First-principles data

Crystal & Method & Cu spin moment [μ_B] & experimental value \\
\hline
dolerophanite (copper oxysulfate) & PBE & 0.52 & ordered moment 0.86 μB (monoclinic dolerophanite, for Cu, 1.5 K, neutron powder diffraction) \\